r²SCAN predicts that trigonal Ta4CuAl3 intermetallic (#156) has a volume of 17 Å³/atom.
PBEsol predicts that monoclinic PdTe2Se3 (#6) has a transverse speed of sound in a polycrystal of 1.762 km/s and an elastic Debye temperature of 203.0 K.
r2SCAN+SOC predicts that orthorhombic In2Ga3BP6 (#25) has a volume of 20 Å³/atom.
rVV10 predicts that monoclinic SnFBr (#12) (at a pressure of 8 GPa) has a volume of 19 Å³/atom.
PET-OMat-S (machine-learned potential) predicts that tetragonal titanium zirconium germanide TiZrGe (#129) (remark: without LO-TO splitting) has a highest zone-center phonon of 269 cm-1.
MS-PBEl gives orthorhombic niobium copper silicide Nb2CuSi2 (#71) a volume of 14 Å³/atom.
PBEsol predicts that hexagonal K3Bi (tripotassium bismuthide) (#194) (lattice fixed to that of K3Sb) has a mean distance to the nearest neighbour of 3.512 Å and a mean distance from the Bi site to its 11 nearest neighbours of 3.727 Å.
PBEsol+DMFT gives rock-salt chromium monocarbide (under biaxial strain of -0.8% in the (110) plane) a largest lasting moment of a d shell in the paramagnet of 0.696 μB, a largest instantaneous moment of a d shell of 2.012 μB and a mass enhancement of the quasiparticles of 1.728.
HSE06 gives trigonal TaTi2SiC4 (#156) (-2.4% axial strain in the [0001] direction) a density of states within about 0.2 eV of the Fermi level of 0.188 states/eV per atom, an energy relative to the unstrained cell of 4.961 meV/atom and a uniaxial stress, positive in tension of -5.060 GPa.
TPSS gives tetragonal TiRuPtAl intermetallic (#99) a formation energy of -0.9 eV/atom.
r²SCAN predicts that trigonal CaAl2Ge2O8 (#147) has a density of 3.431 g/cm³, a mean distance to the nearest neighbour of 1.783 Å, a lattice constant a of 5.233 Å, a lattice constant c of 7.495 Å and a mean distance from the Ca site to its 6 nearest neighbours of 2.413 Å.
HSE12 gives cubic magnesium scandium oxide MgSc3O (#221) (+1.5% shear deformation between [110] and [001]) (remark: without LO-TO splitting) a highest zone-center phonon of 412 cm-1.
PBEsol predicts that trigonal sodium lithium beryllium arsenide NaLiBe2As2 (#164) has a volume of 17 Å³/atom.
AM05 predicts that trigonal La2AgIn3 intermetallic (#156) (at a pressure of 3 GPa) has a volume of 26 Å³/atom.
r²SCAN predicts that cubic GaPO4 (gallium(III) phosphate) (#216) has a formation energy of -2.2 eV/atom. Experimentally, GaPO4 (trigonal, P3121) has a formation enthalpy of -1413 kJ/mol.
PET-OMat-S (machine-learned potential) predicts that 33R-SiC (R3m) (+3% biaxial strain in the (0001) plane) has a volume of 11 Å³/atom. Experimentally, unstrained SiC (P3m1) has a volume of 10.33 Å³/atom (diffraction).
PBEsol predicts that cubic HfAgZn2 intermetallic (#216) has a volume of 16 Å³/atom.
r²SCAN gives orthorhombic Ca2CuNi2 intermetallic (#71) an electron-phonon coupling constant λ of 0.194 and an electrons' mean free path at 300 K of 12.49 nm.
PBEsol+SOC gives Fe8B3C (P422) a density of states within about 0.4 eV of the Fermi level of 0.882 states/eV per atom, a largest spin moment on one atom of 1.706 μB and a largest orbital moment on one atom, in size of 0.033 μB.
PBE0 predicts that hexagonal SrSe (strontium monoselenide) (#194) has a calculated band gap of 4.0 eV. In experiments on SrSe (NaCl type, Fm-3m), the band gap is 3.81 eV (single crystal, 2 K, indirect, X conduction band to Gamma valence band).
r²SCAN predicts that rhombohedral CuCNTe (#160) has a formation energy of 0.3 eV/atom.
GFN1-xTB (tight binding) predicts that trigonal WMoS3Se (#156) (+2.4% axial strain in the [0001] direction) (remark: doubtful: it relaxed to a cell whose proportions differ from the given one's by over 8%; without LO-TO splitting) has a highest zone-center phonon of 420 cm-1.
SG4 predicts that cubic perovskite strontium metasilicate (at a pressure of 15 GPa) has a static dielectric constant of 14. Measurements on SrSiO3 (C2/c) at ambient pressure find a static permittivity of 7 (approximate value).
HSE06 predicts that MgCaPt2Al2 (P-3m1) has a calculated band gap of 0.0 eV.